Computed values

1. lithium gold sulfide (LiAuS) (Fddd, No. 70): HSE06+D3 formation energy -0.78 eV/atom
2. rubidium tellurate (Rb2TeO4) (I-4, No. 82): r2SCAN formation energy -1.41 eV/atom
3. thallium aluminum telluride (TlAl3Te5) (R3m, No. 160): r2SCAN formation energy -0.47 eV/atom
4. Mg-Pb compound MgPb (R-3m, No. 166): r2SCAN formation energy -0.08 eV/atom
5. copper zinc titanium telluride (Cu2ZnTiTe4) (I-42m, No. 121): r2SCAN+rVV10 formation energy -0.36 eV/atom
6. sodium titanium tantalum oxide (Na4Ti2Ta2O11) (R-3m, No. 166): r2SCAN+U formation energy -2.86 eV/atom
7. beryllium manganese oxide (BeMn2O4) (P2_1/c, No. 14): r2SCAN+U formation energy -2.29 eV/atom
8. potassium tetraiodoaurate (KAuI4) (I4/mcm, No. 140): r2SCAN+rVV10 formation energy -0.56 eV/atom
9. Ba(OH)2·H2O (Pmc2_1, No. 26): r2SCAN+rVV10 formation energy -1.65 eV/atom; vs lab value: Ba(OH)2(H2O) (phase not stated): formation enthalpy = -298.4 kcal/mol (298 K)
10. CsFHgS (C2/m, No. 12): HSE06 formation energy -1.43 eV/atom
11. BeO (Pm-3n): r2SCAN formation energy -2.86 eV/atom; vs lab value: BeO (P63mc): formation enthalpy = -609.4 kJ/mol (298 K, Kubaschewski thermochemical tables)
12. rubidium chromium oxide (Rb2CrO3) (Pbcn, No. 60): r2SCAN+U formation energy -1.99 eV/atom